First-principles data

Crystal	Space group	Case	lab value	Functional	Remark	Result
Na<sub>2</sub>FeSe<sub>2</sub>	Ibam	neutral Na vacancy, 30-atom simulation cell	-	r2SCAN meta-GGA	not the ground state; doubtful	calculated largest gap near E<sub>F</sub> 0.466 eV
Ag<sub>3</sub>TeSe<sub>3</sub>Br	R3m	As-for-Se substitution, 1-in-12 replacement	-	HSE06 hybrid DFT	doubtful	calculated largest gap near E<sub>F</sub> 0.930 eV
γ-gallium selenide	R3m	Bi-for-Ga substitution (site 1 of 2), 1-in-14 replacement	undoped GaSe (R3m): band gap = 2.0 eV	DD-r2SCANH	-	calculated largest gap near E<sub>F</sub> 2.107 eV; calculated E<sub>gap</sub> (HOMO-LUMO) 2.107 eV
two-layer pseudowollastonite (calcium metasilicate)	-	Fe-for-Si substitution (site 1 of 2), 1-in-6 replacement	-	r2SCAN+rVV10	doubtful	calculated largest gap near E<sub>F</sub> 1.479 eV
Bi<sub>2</sub>Sb<sub>4</sub>STe<sub>8</sub>	P1	In-for-Bi substitution (next to 2 S and 4 Te), 1-in-4 replacement	-	PBEsol+D3(BJ)	-	calculated largest gap near E<sub>F</sub> 0.363 eV; calculated E<sub>gap</sub> (HOMO-LUMO) 0.363 eV
ScTl<sub>2</sub>BiS<sub>4</sub>	P2/m	neutral S antisite on the Bi site, 32-atom simulation cell	-	optB88-vdW	-	calculated largest gap near E<sub>F</sub> 0.493 eV; calculated E<sub>gap</sub> (HOMO-LUMO) 0.000 eV
Ba<sub>4</sub>N<sub>2</sub>HBr	R-3m	neutral Ba vacancy (3-fold site), 32-atom simulation cell	-	DD-PBE0	-	calculated largest gap near E<sub>F</sub> 0.953 eV; calculated E<sub>gap</sub> (HOMO-LUMO) 0.604 eV; net spin magnetisation per cell 2 μ_B; largest atomic spin magnetic moment 0.632 μ_B
Cu2GeS3	Fdd2	-	Cu2GeS3 (Cc): band gap = 1.59 eV (exciton photoluminescence)	GW (G₀W₀@r2SCAN)	-	calculated largest gap near E<sub>F</sub> 0.548 eV; calculated E<sub>gap</sub> (HOMO-LUMO) 0.548 eV
BiSbSTe2	P1	-	-	HSEsol	-	calculated largest gap near E<sub>F</sub> 0.899 eV; calculated E<sub>gap</sub> (HOMO-LUMO) 0.899 eV
monoclinic Pb<sub>2</sub>CoTeO<sub>6</sub>	C2/m	-	Pb2CoTeO6 (monoclinic ordered double perovskite, P21/c): ordered moment = 2.43 μB (for Co, 5 K, neutron powder diffraction)	HSE06 hybrid DFT	-	calculated largest gap near E<sub>F</sub> 3.331 eV; calculated E<sub>gap</sub> (HOMO-LUMO) 3.331 eV; largest atomic spin magnetic moment 2.712 μ_B
CdHgSTe	P3m1	neutral Cd-on-Te antisite (site 3 of 3), 36-atom cell	-	HSE03	-	calculated largest gap near E<sub>F</sub> 0.285 eV; calculated E<sub>gap</sub> (HOMO-LUMO) 0.285 eV; net spin magnetisation per cell 0.000 μ_B; largest atomic spin magnetic moment 0.000 μ_B
Au<sub>2</sub>BrI	Cmme	neutral I antisite on the Br site, 32-atom simulation cell	-	rev-vdW-DF2	-	calculated largest gap near E<sub>F</sub> 1.261 eV; calculated E<sub>gap</sub> (HOMO-LUMO) 1.261 eV
Hf3TiS5Se3	Cm	Br substituting for Se (next to 2 Hf and 1 Ti), 1 in 9	-	optB88-vdW	-	calculated largest gap near E<sub>F</sub> 0.563 eV; calculated E<sub>gap</sub> (HOMO-LUMO) 0.000 eV
silicon disulfide (SiS<sub>2</sub>)	P2<sub>1</sub>/c	In-for-Si substitution, dopant: In, 25%	-	r2SCAN0	-	calculated largest gap near E<sub>F</sub> 2.444 eV; calculated E<sub>gap</sub> (HOMO-LUMO) 1.748 eV; net spin magnetisation per cell 1 μ_B; largest atomic spin magnetic moment 0.403 μ_B
CaBi2SnO6	R3	-	-	HSE12s	-	calculated largest gap near E<sub>F</sub> 4.341 eV; calculated E<sub>gap</sub> (HOMO-LUMO) 4.341 eV
MgCdZnO3	C2/m	neutral Cd-on-Zn antisite, 36-atom cell	-	DFT (PBEsol)	-	calculated largest gap near E<sub>F</sub> 0.533 eV; calculated E<sub>gap</sub> (HOMO-LUMO) 0.533 eV
ScAg2CoF7	Imma	Ca substituting for Sc, 1 in 4	-	HISS	not the ground state	calculated largest gap near E<sub>F</sub> 3.659 eV; net spin magnetisation per cell 13 μ_B; largest atomic spin magnetic moment 2.915 μ_B
CsSrBi	P4/nmm	In-for-Sr substitution, 1-in-8 replacement	-	HSE06 hybrid DFT	doubtful	calculated largest gap near E<sub>F</sub> 0.482 eV; net spin magnetisation per cell 1 μ_B
In<sub>3</sub>AlSb<sub>4</sub>	Amm2	-	-	DD-RSH-CAM	-	calculated largest gap near E<sub>F</sub> 0.563 eV; calculated E<sub>gap</sub> (HOMO-LUMO) 0.563 eV
K2NiF4-type barium orthostannate	-	Ni-for-Sn substitution, 1-in-5 replacement	-	vdW-DF3-opt2	-	calculated largest gap near E<sub>F</sub> 1.465 eV; calculated E<sub>gap</sub> (HOMO-LUMO) 1.027 eV
fergusonite-type yttrium orthovanadate	-	Pb-for-vanadium substitution, 1-in-4 replacement	undoped YVO4 (I41/amd): band gap = 3.78 eV (optical absorption)	mBJ	-	calculated largest gap near E<sub>F</sub> 2.813 eV; calculated E<sub>gap</sub> (HOMO-LUMO) 0.000 eV
Sr2Bi2O2S3	C2/m	Sb substituting for S (10-fold site), 1 in 9	-	DD-RSH-CAM	-	calculated largest gap near E<sub>F</sub> 1.192 eV; calculated E<sub>gap</sub> (HOMO-LUMO) 0.428 eV; net spin magnetisation per cell 1 μ_B; largest atomic spin magnetic moment 0.492 μ_B
Mg<sub>2</sub>Pb<sub>3</sub>S<sub>4</sub>Se	C2/m	neutral Mg antisite on the Pb site (next to 3 S and 3 Se), 30-atom simulation cell	-	DFT-LDA	-	calculated largest gap near E<sub>F</sub> 1.090 eV; calculated E<sub>gap</sub> (HOMO-LUMO) 1.090 eV
MgZn<sub>6</sub>O<sub>7</sub>	R3m	neutral Zn vacancy (site 5 of 6), 42-atom simulation cell	-	PBE0	doubtful: the run may have ended in a false, metastable or unconverged electronic or spin state	calculated largest gap near E<sub>F</sub> 1.498 eV; calculated E<sub>gap</sub> (HOMO-LUMO) 0.171 eV
InGa<sub>3</sub>Al<sub>2</sub>N<sub>6</sub>	P31m	C-for-N substitution (next to 1 Al and 3 Ga), 1-in-18 replacement	-	DFT (PBEsol)	doubtful: the moment doesn't fit the electron count, so bands are partly filled on this k-mesh	calculated largest gap near E<sub>F</sub> 1.745 eV; calculated E<sub>gap</sub> (HOMO-LUMO) 0.000 eV
Cu<sub>2</sub>SiS<sub>3</sub>	Cmc2<sub>1</sub>	In-for-Si substitution, 1-in-6 replacement	undoped Cu2SiS3 (Cc): band gap = 2.56 eV (powder)	r2SCAN+SOC	-	calculated largest gap near E<sub>F</sub> 1.403 eV; calculated E<sub>gap</sub> (HOMO-LUMO) 0.000 eV
sodium hydrogen selenide (NaHSe)	Ama2	P-for-Se substitution, 1-in-16 replacement	-	M08-SO	-	calculated largest gap near E<sub>F</sub> 4.113 eV; calculated E<sub>gap</sub> (HOMO-LUMO) 4.113 eV; net spin magnetisation per cell 1 μ_B; largest atomic spin magnetic moment 0.350 μ_B
O1-nickel dioxide	-	Au-for-Ni substitution, 1-in-9 replacement	-	r2SCAN+rVV10	-	calculated largest gap near E<sub>F</sub> 1.161 eV; calculated E<sub>gap</sub> (HOMO-LUMO) 0.000 eV
LiScPdGe	F-43m	-	-	HLE16	-	calculated largest gap near E<sub>F</sub> 0.329 eV; calculated E<sub>gap</sub> (HOMO-LUMO) 0.329 eV
Li<sub>2</sub>CaPbCl<sub>6</sub>	R3	Mg-for-Li substitution (site 2 of 2), 1-in-8 replacement	-	BLYP	-	calculated largest gap near E<sub>F</sub> 3.543 eV; calculated E<sub>gap</sub> (HOMO-LUMO) 0.463 eV
MgCu2SiS2Se2	C2	-	-	AM05	-	calculated largest gap near E<sub>F</sub> 1.271 eV; calculated E<sub>gap</sub> (HOMO-LUMO) 1.271 eV
tungsten trioxide (WO<sub>3</sub>)	P-42<sub>1</sub>m	-	WO3 (P21/c): band gap = 2.8 eV (n-type)	HSE06@PBE	-	calculated largest gap near E<sub>F</sub> 2.815 eV; calculated E<sub>gap</sub> (HOMO-LUMO) 2.815 eV